compound, symmetry, theory, cell volume per atom [Å^3/atom], measured
Ir1 Mo1, P4/mmm, SCAN+rVV10, 14.3, Ir1 Mo1 (Pmma): volume = 14.64 Å³/atom (diffraction)
BiPO4, Cmcm, r²SCAN+D3(BJ)-ATM, 13.3, BiPO4 (P21/m): volume = 13.44 Å³/atom (diffraction)